First-principles data

We ran LDA on Sn2CGe (space group R3m) (biaxial ε∥ = +0.75%, (0001) plane) (remark: doubtful) and found that its mean Fermi velocity is 4.433 10⁵ m/s.

When NiAg (space group Cmmm) is calculated with revTPSS, the mean Fermi velocity is 3.290 10⁵ m/s and the largest spin moment on one atom is 0.353 μB.

We ran PBEsol on BaAs2 (space group P6/mmm) (remark: doubtful) and found that its mean Fermi velocity is 4.326 10⁵ m/s.

We ran r²SCAN on ordered Hf0.5Ti0.5Si (space group Cmmm) (remark: doubtful) and found that its mean Fermi velocity is 4.047 10⁵ m/s.

We ran PBEsol on TaInO2 (space group P-6m2) (remark: doubtful) and found that its mean Fermi velocity is 4.434 10⁵ m/s.

When NiFe (space group P-6m2) (under uniaxial strain of -2.4% in the [1-100] direction, other dimensions fixed) is calculated with PBEsol, the mean Fermi velocity is 3.349 10⁵ m/s, the spin polarisation near the Fermi level is -38.64 %, the largest spin moment on one atom is 2.326 μB, the energy relative to the unstrained cell is 6.885 meV/atom and the uniaxial stress, positive in tension is -8.059 GPa. Measurements on unstrained NiFe (alloy, Fm-3m) find an ordered moment of 2.6 μB (for Fe, neutron diffuse scattering).

When HgS (space group Cmcm) (on the lattice of PbS) is calculated with vdW-DF2, the mean Fermi velocity is 2.666 10⁵ m/s.

When ordered Sn0.5Ge0.5 (space group C2/m) (biaxial ε∥ = +4.5%, (010) plane) is calculated with rSCAN (remark: doubtful), the mean Fermi velocity is 9.876 10⁵ m/s.

When NaGaOTe (space group R3m) (external pressure of 2 GPa) is calculated with AM05 (remark: doubtful), the mean Fermi velocity is 4.567 10⁵ m/s.

We ran r2SCAN+rVV10 on GdYO2 (space group R3m) (biaxial ε∥ = +2%, (0001) plane) and found that its mean Fermi velocity is 1.914 10⁵ m/s and its largest spin moment on one atom is 6.896 μB.

When YSc (space group P-6m2) (biaxial ε∥ = +1.2%, (0001) plane) is calculated with PBE (remark: doubtful), the mean Fermi velocity is 2.443 10⁵ m/s.

We ran LDA on ZnSnS2 (space group P4mm) (external pressure of 1 GPa) and found that its mean Fermi velocity is 5.389 10⁵ m/s.

We ran PBEsol on TiTaN2 (space group P4/mmm) (remark: doubtful) and found that its mean Fermi velocity is 8.102 10⁵ m/s.

We ran PBEsol on La3Sc (space group Imm2) (+1.2% strain applied along the [010] axis) and found that its mean Fermi velocity is 2.154 10⁵ m/s, its energy relative to the unstrained cell is 0.535 meV/atom and its uniaxial stress, positive in tension is 0.573 GPa.

We ran r²SCAN on ordered Ta0.5Nb0.5P (space group R-3m) (lattice parameters set to TaNbAs2 values) (remark: doubtful) and found that its mean Fermi velocity is 5.305 10⁵ m/s.

When AsSb3 (space group Cm) (biaxial ε∥ = -0.5%, (100) plane) is calculated with LDA, the mean Fermi velocity is 5.017 10⁵ m/s, the energy relative to the unstrained cell is 1.053 meV/atom and the mean in-plane stress, positive in tension is -0.608 GPa.

We ran PW91+SOC on WC-type vanadium mononitride and found that its mean Fermi velocity is 2.461 10⁵ m/s.

We ran optB88-vdW on L12 TiPd3 and found that its mean Fermi velocity is 2.600 10⁵ m/s.

When NbCu (space group Pm-3m) is calculated with PBE, the mean Fermi velocity is 4.162 10⁵ m/s.

When ordered HgTe0.5S0.5 (space group R-3m) (lattice parameters set to Pb2TeS values) is calculated with vdW-DF-cx (remark: doubtful), the mean Fermi velocity is 4.526 10⁵ m/s.

When SnBi (space group Pm-3m) is calculated with WC, the mean Fermi velocity is 12.58 10⁵ m/s.

When BaCdSn2 (space group Amm2) is calculated with PBE (remark: doubtful), the mean Fermi velocity is 6.024 10⁵ m/s.

When NiRhCuAl (space group F-43m) is calculated with PBEsol, the mean Fermi velocity is 3.275 10⁵ m/s.

We ran WC on ordered TiSi0.5Sn0.5 (space group Pmmm) (lattice parameters set to Ti2SiGe values) (remark: doubtful) and found that its mean Fermi velocity is 3.682 10⁵ m/s.

We ran PBEsol on CdCoO2 (space group R-3m) and found that its mean Fermi velocity is 1.033 10⁵ m/s, its spin polarisation near the Fermi level is -98.10 % and its largest spin moment on one atom is 2.530 μB.

We ran AM05 on CoPt (space group Pm-3m) (remark: doubtful) and found that its mean Fermi velocity is 2.261 10⁵ m/s.

When Ru3Ir (space group Pmm2) (+1.5% biaxial strain in the (001) plane) is calculated with PBE (remark: doubtful), the mean Fermi velocity is 5.160 10⁵ m/s.

We ran PBE on L21 MnCo2Sb and found that its mean Fermi velocity is 5.501 10⁵ m/s and its largest spin moment on one atom is 3.429 μB.

We ran r²SCAN on hexagonal close-packed rhodium metal (+0.5% strain applied along the [0001] axis) (remark: doubtful) and found that its mean Fermi velocity is 3.937 10⁵ m/s.

When ordered Ta0.5Nb0.5C (space group P4/mmm) is calculated with PBE, the mean Fermi velocity is 8.481 10⁵ m/s.

We ran WC on Fe3Cu (space group Cmmm) (remark: doubtful) and found that its mean Fermi velocity is 2.779 10⁵ m/s.

When IrAl3 (space group R-3m) (-1.6% strain applied along the [1-100] axis) is calculated with LAK (remark: doubtful), the mean Fermi velocity is 6.915 10⁵ m/s.